DFT results

Compound	Symmetry	Case	Theory	Volume [Å³/atom]	measured
hexagonal LiPt3B	P-62m	-	DFT (PBEsol)	13.6	volume 13.63 Å³/atom (diffraction)
Rh3Cu2Sb	P-62m	-	r2SCAN+rVV10	13.9	-
tetragonal PbSn2Ge	I-42d	-	r2SCAN+rVV10	32.8	-
rhombohedral In3GaO6	R-3	no spin	r2SCAN meta-GGA	12.2	-